First-principles data

Formula & Symmetry & Case & experiment & Method & Result \\
\hline
NaYSSe & R3m & - & - & optB88-vdW & calculated lowest direct band-gap energy E_dir 2.829 eV \\
monoclinic Cu2SiS3 & - & biaxially strained by +3% in the (001) plane, cell otherwise fixed & unstrained Cu2SiS3 (Cc): band gap 2.56 eV (powder) & HSE12 & calculated lowest direct band-gap energy E_dir 2.774 eV; direction-averaged hole mass mh (harmonic mean) 0.920 m₀ \\
FeSi-type ruthenium monosilicide & P2_13, No. 198 & - & band gap 0.31 eV (activated resistivity) & HSE06 & calculated lowest direct band-gap energy E_dir 0.875 eV \\
trigonal GaInP2 & P3m1, No. 156 & - & Ga0.5In0.5P (alloy, F-43m): band gap 1.9 eV (298 K, direct, random alloy (disordered Ga/In)) & PBEsol & calculated lowest direct band-gap energy E_dir 0.650 eV \\
orthorhombic Ge3O4 & Pbam, No. 55 & strained +3.38% in shear between [100] and [010] & - & HSE06 & calculated lowest direct band-gap energy E_dir 2.307 eV \\
orthorhombic elemental fluorine (F) & Cmce, No. 64 & 6 GPa & - & HSE06+D3 & calculated lowest direct band-gap energy E_dir 6.196 eV \\
monoclinic BiYO2Te & P2_1/m, No. 11 & constrained to the LaBiO2Te lattice & - & LDA (VWN) & calculated lowest direct band-gap energy E_dir 1.437 eV \\
orthorhombic iodotrifluoromethane (CIF3) & Cmc2_1, No. 36 & biaxially strained by +1.5% in the (010) plane, cell otherwise fixed & - & rev-vdW-DF2 & calculated lowest direct band-gap energy E_dir 3.159 eV \\